DFT results

DFT-r2SCAN predicts that epsilon-FeSi-type NiSi has a K0 of 202 GPa. Experimentally, it has a bulk modulus of 161 GPa (powder, diamond anvil cell XRD at room temperature). DFT-HSE06 predicts that MgLi₂SnTe₄ (I-4, tetragonal) has an average volume per atom of 33 Å^3/atom.